First-principles data

According to GGA-PBEsol, Sb2WO6 (Aea2) (+3% biaxial strain in the (010) plane) has an average volume per atom of 13.8 Å³/atom. In experiments on unstrained Sb2WO6 (P-1), the volume is 14.04 Å³/atom (295 K, diffraction).
According to LDA, rhombohedral Rb2Cs2PBr (#166) has an average volume per atom of 44.5 Å³/atom.
At the PET-OMAD-S (machine-learned potential) level, hexagonal CdCu5 (#191) shows an average volume per atom of 13.5 Å³/atom.
According to PET-OMAD-S (machine-learned potential), monoclinic Y6ScGaN8 (#10) (+2.4% equibiaxial strain in (001)) has an average volume per atom of 13.8 Å³/atom.
At the GGA-PBEsol level, tetragonal PbSiGe2 (#115) (ε = +2.4% along [100], all other strain components zero) shows a calculated energy gap of 0.00 eV.
At the r²SCAN+D3(BJ) level, orthorhombic GaAlPSb (#25) shows a hole conductivity effective mass (directional harmonic mean) of 0.201 m_e.
At the GGA-PBE level, cubic IrAl (#221) (with the lattice vectors of NiAl) shows a nearest-neighbor distance averaged over all atoms of 2.507 Å and an average distance from the Ir site to its 8 nearest neighbors of 2.507 Å.
According to r²SCAN, SiGeO4 (P63mc) (remark: doubtful: it includes the strain energy of another functional's geometry) has a formation energy of -2.33 eV/atom.
According to GGA-PBEsol, orthorhombic Ta2ZrTiO8 (#25) has a crystal density of 8.407 g/cm^3, a nearest-neighbor distance averaged over all atoms of 2.018 Å, a lattice parameter a of 3.501 Å, a unit-cell parameter b of 3.519 Å, a unit-cell edge length c of 10.08 Å and an average distance from the Ta site to its 4 nearest neighbors of 2.019 Å.
At the PW91 level, LuFe2O4 (C2/m) (+2% biaxial strain in the (001) plane) shows a total magnetic moment per atom of 0.00 μB per atom. Measurements on unstrained LuFe2O4 (charge-ordered layered rhombohedral-derived, R-3m) find a saturation moment per atom of 0.4143 μB (magnetisation).
According to LDA, Te2SiO6 (P21/c) has a hole conductivity effective mass (directional harmonic mean) of 1.566 m_e.
According to GGA-PBE, Sr2PbSnO6 (C2/m) (+3% biaxial strain in the (001) plane) has a lattice parameter a of 10.50 Å, a unit-cell parameter b of 6.070 Å, a unit-cell edge length c of 5.910 Å, a crystal density of 6.568 g/cm^3, a nearest-neighbor distance averaged over all atoms of 2.201 Å and a smallest first-neighbour distance of tin of 2.099 Å.
At the GGA-PBEsol level, fcc iridium (#225) (P = 3 GPa) shows a DOS within ~0.2 eV of EF of 0.949 states/eV per atom, an average vF of 7.659 10⁵ m/s, a Drude plasma energy ħω_p averaged over directions of 10.48 eV and an orientationally averaged ρλ figure of merit of 3.732 10⁻¹⁶ Ω m². In the lab, Ir (Fm-3m) shows a product of resistivity and mean free path of 3.8 10⁻¹⁶ Ω m² (film, 295 K, by Fuchs' model, Fuchs-Sondheimer fit of resistivity against thickness).
According to MACE-MPA-0 (machine-learned potential), TiZr2VN4 (P4mm) has a minimum optical phonon frequency ω_min at the Γ point (imaginary modes negative) of 104.7 cm^-1.
According to GGA-PBE, MnReS4 (P2/m) has a DOS within ~0.2 eV of EF of 0.347 states/eV per atom, a spin polarization near EF of -15.29 % and a largest single-site spin moment (m_max) of 0.935 Bohr magnetons.
At the HSE06@PBE level, Sn2GeSi3N8 (Pm) (+2.25% biaxial strain in the (001) plane) shows a calculated energy gap of 3.22 eV.